Calculated properties

With r2SCAN+D3(BJ)-ATM, we obtain for MgAl2O4 spinel [Fd-3m] an atomic volume of 9.4 A^3/atom. In experiments on it, the volume is 9.87 Å³/atom (diffraction). Calculations on TaN [P-62m] with MACE-MPA-0 (machine-learned potential) yield an atomic volume of 11.2 A^3/atom. When it is measured, the volume is 11.34 Å³/atom (diffraction).